First-principles data

| compound | space group | case | functional | remark | mean atomic volume [A^3/atom] | measured |
|---|---|---|---|---|---|---|
| Al2CoRu | Fm-3m | - | PET-OMat-S (machine-learned potential) | - | 12.6 | - |
| FeMnV3Ge3 | P-31m | - | PBE | - | 13.4 | - |
| Zn2La | Imma | +0.8% biaxial strain in the (001) plane | PET-OMAD-S (machine-learned potential) | doubtful: it relaxed to a cell whose proportions differ from the given one's by over 8% | 20.4 | unstrained Zn2La (Imma): volume 23.00 Å³/atom (diffraction) |
| Nb3CN2 | P-3m1 | - | PBEsol | - | 10.7 | - |